Computed values

1. SrCuAsF (P4/nmm), sheared by +2.25% between the [100] and [001] axes: r2SCAN meta-GGA lowest optical phonon frequency at Γ (imaginary shown as negative) 63.68 cm⁻¹
2. AuLiF₆ (R3̄): r2SCAN meta-GGA density 5.440 g/cm3, lattice parameter along the a axis 4.963 Å, lattice parameter c 13.65 Å, avg. NN distance at the Li site (6 neighbors) 2.020 Å [lab value: a = 5.003, c = 13.716 Å (299 K, synchrotron powder XRD)]
3. BaMg2PAs (P3m1): PET-OMat-S (machine-learned potential) volume per atom 26.5 Å3/atom
4. MoPAs (C2/m): r2SCAN meta-GGA volume per atom 15.7 Å3/atom
5. Ga₂AlAs₃ (I4̄m2), at 0.5 GPa: DFT (PBEsol) (remark: doubtful: two programs disagree under PBEsol) c-axis lattice thermal conductivity at 300 K 25.78 W m-1 K-1
6. Zn₂Si (Fm3̄m): DFT (PBEsol) highest zone-center phonon frequency of the computed cell 307.6 cm⁻¹
7. La4C3 (I-43d): r2SCAN meta-GGA density 6.383 g/cm3, mean NN distance 2.570 Å, lattice parameter along the a axis 8.507 Å, avg. NN distance at the La site (3 neighbors) 2.570 Å
8. cristobalite-type AlPO4 (I-4), +2.25% uniaxial strain along [100], other dimensions held: HSE06 hybrid DFT distance from P to its farthest first-shell neighbor 1.521 Å
9. ScAgPb (F4̄3m): DFT (PBEsol) K0 77 GPa
10. VAs₂ (P6₄22): PET-OMat-S (machine-learned potential) (remark: without LO-TO splitting) highest phonon wavenumber at q = 0 (without LO–TO splitting) 204 cm⁻¹
11. KCuAgBiCl₆ (R3): PET-OMAD-S (machine-learned potential) volume per atom 28.3 Å3/atom
12. Pt6CuSb (Fm-3m): r2SCAN+D3(BJ) E_form -0.17 eV atom⁻¹
13. TaGe₂ (I4/mmm): BEEF-vdW E_form -0.12 eV atom⁻¹
14. Li₂SnF₆ (P3̄1m): r2SCAN meta-GGA ε(0) 6.6
15. In₂Se₅S (P1), under uniaxial strain of +2% in the [001] direction: r2SCAN+D3(BJ) lattice parameter along the a axis 4.030 Å, cell length b 6.912 Å, lattice parameter c 9.085 Å, density 4.815 g/cm3, mean NN distance 2.432 Å, minimum first-shell coordination distance d_min of In 2.486 Å
16. ScPd₄InGa₂ (P4/mmm): HSE06 hybrid DFT E_form -0.86 eV atom⁻¹
17. calcite (CaCO₃): evGW0@r2SCAN calculated E_gap 8.42 eV
18. Mg₃Cd₅S₈ (R3m): AM05 calculated E_gap 1.62 eV
19. CrMn₂Pt (P4/mmm): optB88-vdW (remark: doubtful) net magnetization 0.52 Bohr magnetons per atom
20. MgLaScIn (F4̄3m): rev-vdW-DF2 volume per atom 26.7 Å3/atom
21. Zr₂GaN (Cm): HSE06 hybrid DFT mean density of states in a window of roughly ±0.4 eV centred on EF 0.309 states/eV per atom
22. BeCd₂Zn₃Te₆ (P3m1): PET-OMat-S (machine-learned potential) lowest optical phonon frequency at Γ (imaginary shown as negative) 21.29 cm⁻¹
23. TiMo₂AlC₂ MAX phase: optPBE-vdW E_form -0.53 eV atom⁻¹
24. BaSrGa₂Al₂ (P4mm): HSE12 calculated E_gap 0.00 eV